compound; space group; system; functional; theoretical band gap [eV]; observed
In4GaAs5; Imm2, No. 44; -; HSE06 hybrid DFT; 0.47; In0.8Ga0.2As (alloy, zinc blende, F-43m): band gap 0.56 eV (film, 77 K, photoluminescence)
Rb2PdAsP; P21/m, No. 11; (001) biaxial strain, ε = +2.4%; DD-RSH-CAM; 1.94; -